LaNbO4 in Cmc21, orthorhombic
functional: r2SCAN+rVV10
computed band gap: 3.5 eV
measured: LaNbO4 (monoclinic fergusonite, C2/c): band gap = 4.35 eV (powder, UV-vis diffuse reflectance)

Sn7C in Pmm2, orthorhombic, +1.5% uniaxial strain along [001], other dimensions held
functional: DFT-r2SCAN
minimum optical phonon frequency ω_min at the Γ point (imaginary modes negative): 38.53 1/cm

Ti2Ir in I4/mcm
functional: GAM
E_form: -0.3 eV atom⁻¹

LiAg2NbS4 in P-42m
functional: PBE0
computed band gap: 3.2 eV

Ag2SrSnCl6 in R3, rhombohedral
functional: DFT-PBEsol
remark: doubtful
hole eff. mass (directional harmonic avg.): 1.312 m₀

ZnSb2 in Immm, orthorhombic
functional: DFT (LDA)
density of electronic states g(E) within roughly 0.2 eV on either side of the Fermi level: 0.534 states/eV per atom

SrPb2Te3 in P-3m1, trigonal
functional: rev-vdW-DF2
m_e*: 0.15 m₀

ordered FrCs0.5K1.5I3 in C2/m, monoclinic
functional: r2SCAN+D4+SOC
m_e*: 0.34 m₀

YScSb2 in R-3m, rhombohedral
functional: DFT-r2SCAN
density of electronic states g(E) within roughly 0.2 eV on either side of the Fermi level: 0.133 states/eV per atom
G_Hill: 40.18 GPa
E_Hill: 100.3 GPa
elastic stiffness c11: 117.3 GPa
elastic stiffness c12: 35.27 GPa
elastic stiffness c13: 47.10 GPa

BP in P63/mmc
functional: MS2
density of electronic states g(E) within roughly 0.2 eV on either side of the Fermi level: 0.235 states/eV per atom
mean magnitude of the group velocity on the Fermi surface: 10.88 10⁵ m/s
energy difference ΔE with respect to the zincblende phase: 1428 meV per atom

CdPbGeO4 in Pmc21, orthorhombic
functional: DFT-PBEsol
remark: without LO-TO splitting
maximum zone-center phonon frequency (no LO-TO splitting): 500 1/cm

ordered Ta1.5Nb1.5Pt in Pmm2, orthorhombic
functional: SOGGA
E_form: -0.4 eV atom⁻¹

hcp Lu, +3% biaxial strain in the (11-20) plane
functional: DFT-HSE06
remark: without LO-TO splitting
maximum zone-center phonon frequency (no LO-TO splitting): 110 1/cm

NaScCdCl6 in P3, trigonal
functional: DFT-PBEsol
atomic volume: 21 Å^3/atom

ordered HgSe0.75Te0.25 in R3m, rhombohedral, -1.2% biaxial strain in the (11-20) plane
functional: Stillinger-Weber (force field)
atomic volume: 29 Å^3/atom

ordered Sr0.25Ca0.75S in P4/mmm, tetragonal
functional: DFT-PBEsol
atomic volume: 24 Å^3/atom